First-principles data

With PET-OMat-S (machine-learned potential), we obtain for Ba2CaMoO6 [I4/m] a volume of 15.2 Å³/atom. When Ba2CaMoO6 (Fm-3m) is measured, the volume is 14.71 Å³/atom (diffraction). Calculations on NbFe2 [Fd-3m] with r²SCAN+SOC yield a net magnetic moment of 1.47 μB/atom.